Computed values

Crystal & Symmetry & System & Method & Calculated energy band gap [eV] & experimental value \\
\hline
trigonal Ga$_2$Al$_4$N$_3$P$_3$ & P3m1 & - & HSEsol & 0.00 & - \\
orthorhombic HfSi$_2$O$_6$ & C222 & in the unit cell of GeSi$_2$O$_6$ & PBE0@PBE & 7.09 & - \\
rhombohedral Ge$_2$SiC & R-3m & - & MS0 & 0.00 & - \\
cubic VCo$_3$ & Pm-3m & +1.6% (001) biaxial strain & PBEsol & 0.00 & - \\
hexagonal KCdCO$_3$F & P-6m2 & - & r2SCAN & 2.62 & optical gap = 5.11 eV (powder, diffuse reflectance) \\
Pb2HgSSe2 & I4mm & - & v2-sregTM & 0.00 & - \\
trigonal CoAu$_2$In$_2$ & P3m1 & - & r2SCAN & 0.00 & - \\
LaErNi4Ga2 & P-6m2 & - & PBEsol & 0.00 & - \\